Computed values

vdW-DF-cx predicts that Ta4AlC3 MAX phase has a volume per atom of 12.6 A^3/atom. Experimentally, Ta4AlC3 (P63/mmc) has a volume of 12.64 Å³/atom (293 K, diffraction). r2SCAN+D3 gives praseodymium aluminum oxide (PrAlO3) (R-3c, rhombohedral) a volume per atom of 10.7 A^3/atom. Experimentally, PrAlO3 (R-3c) has a volume of 10.78 Å³/atom (diffraction).